DFT results

1. CaAl2C2 in P-3m1: GGA-PBEsol electron effective mass 0.38 m_0
2. NbV₃Fe₄Sb₄ in P4̄3m, cubic: PET-OMAD-S (machine-learned potential) transverse wave speed cT in a polycrystalline solid 2.299 km/s, Debye temperature ΘD from the average sound velocity 306.2 K
3. Nb3Ru2Al in P4/mmm: r²SCAN V/N 16.3 Å³ per atom
4. rock-salt lanthanum monotelluride in Fm3̄m, cubic: r²SCAN D(E) averaged from about 0.2 eV below to about 0.2 eV above EF 0.681 states/eV per atom, average Fermi velocity 6.632 10⁵ m/s, orientationally averaged unscreened plasma frequency 4.960 eV, directionally averaged resistivity–mean free path product 14.12 10⁻¹⁶ Ω m²
5. rock-salt yttrium antimonide: GGA-PBE (remark: doubtful) D(E) averaged from about 0.4 eV below to about 0.4 eV above EF 0.144 states/eV per atom
6. NbRuRhGa in P4mm, tetragonal: GGA-PBEsol lowest zone-centre optic mode frequency (negative when imaginary) 124.3 cm⁻¹
7. YPd₂Sn in Fm3̄m, cubic: GGA-PBEsol bulk modulus 125 GPa
8. delafossite CuInO2 in R-3m, at 1.5 GPa: HSEsol calculated lowest direct bandgap 2.682 eV
9. lime (calcium oxide), +1.6% uniaxial deformation along [111], cell otherwise fixed: GGA-PBEsol electron effective mass 0.55 m_0; vs lab value: unstrained CaO (phase not stated): electron mass = 0.68 m_e (700 to 800 K, polaron, Hall mobility)
10. TiMoN in I4̄m2, tetragonal: GGA-PBEsol D(E) averaged from about 0.2 eV below to about 0.2 eV above EF 0.549 states/eV per atom, isotropic shear modulus μ (Hill approximation) 121.2 GPa, Hill-averaged Young's modulus 311.0 GPa, elastic modulus C11 508.9 GPa, elastic modulus C12 144.7 GPa, elastic modulus C13 154.3 GPa
11. TaTiC2 in P-4m2, on the lattice of TaSiC2: GGA-PBEsol electron-phonon resistivity at 300 K 17.6 uOhm cm
12. gamma-MoC in P-6m2: GGA-PBEsol phonon-limited basal-plane resistivity at 300 K 7.229 uOhm cm, c-axis ρe-ph at 300 K 8.676 uOhm cm, electron-phonon coupling strength λ 0.174, electron MFP at 300 K 23.25 nm; vs lab value: MoC (fcc, Fm-3m): resistivity = 49 μΩ cm; MoC (hexagonal): resistivity = 50 μΩ cm; MoC (phase not stated): electron–phonon coupling constant = 0.67
13. hcp scandium, at p = 2 GPa: GGA-PBE D(E) averaged from about 0.2 eV below to about 0.2 eV above EF 1.851 states/eV per atom, average Fermi velocity 2.539 10⁵ m/s
14. ZrWN in P3m1, trigonal: r²SCAN elastic modulus C13 182.2 GPa, elastic modulus C33 437.3 GPa, elastic modulus C44 109.1 GPa, orientationally averaged unscreened plasma frequency 5.064 eV, ab-plane unscreened plasma frequency 4.837 eV, unscreened plasma frequency along c 5.489 eV
15. SrGe4 in I4/mmm: r²SCAN calculated electronic band gap 0.00 eV
16. NiAs-type SnCu in P63/mmc, at 4 GPa: GGA-PBEsol D(E) averaged from about 0.2 eV below to about 0.2 eV above EF 0.297 states/eV per atom, average Fermi velocity 11.49 10⁵ m/s, orientationally averaged unscreened plasma frequency 8.340 eV, ab-plane unscreened plasma frequency 8.678 eV, unscreened plasma frequency along c 7.618 eV, directionally averaged resistivity–mean free path product 8.830 10⁻¹⁶ Ω m²
17. 2H-LiNbS₂, at p = 12 GPa: GGA-PBEsol (remark: without LO-TO splitting) highest-frequency Γ mode without LO–TO splitting 549 cm⁻¹
18. zinc oxide in F4̄3m, cubic, at p = 9 GPa: HSE06@PBE calculated lowest direct bandgap 2.591 eV; vs lab value: ZnO (zinc blende, F-43m) at ambient pressure: band gap = 3.27 eV
19. CaGaSnH in P3m1, trigonal: TPSS V/N 20.3 Å³ per atom; vs lab value: volume = 20.68 Å³/atom (diffraction)
20. beta-strontium bromide: GGA-PBEsol calculated density 4.200 g/cm3, mean distance to the closest neighbouring atom 3.167 angstrom, lattice parameter a 7.314 angstrom, average distance from the Br site to its 4 nearest neighbors 3.167 angstrom; vs lab value: SrBr2 (P4/n): density = 4216 kg/m³ (297 K)
21. β-lithium antimonide, -1.6% axial strain in the [110] direction: GGA-PBE directional harmonic mean hole mass ⟨1/mh*⟩⁻¹ 0.280 m_0
22. hcp silver: EAM (force field) V/N 17.2 Å³ per atom; vs lab value: volume = 17.81 Å³/atom (diffraction)
23. CaF2-type platinum dialuminide, at p = 3 GPa: PET-OMat-S (machine-learned potential) (remark: without LO-TO splitting) highest-frequency Γ mode without LO–TO splitting 283 cm⁻¹
24. AlB2-type hafnium diboride in P6/mmm, hexagonal: PET-OMAD-S (machine-learned potential) isotropic shear modulus μ (Hill approximation) 207.8 GPa, Hill-averaged Young's modulus 477.1 GPa, elastic modulus C11 538.1 GPa, elastic modulus C12 47.73 GPa, elastic modulus C13 127.0 GPa, elastic modulus C33 364.3 GPa; vs lab value: shear modulus = 223 GPa (ceramic), Young's modulus = 500 GPa (AlB2 type)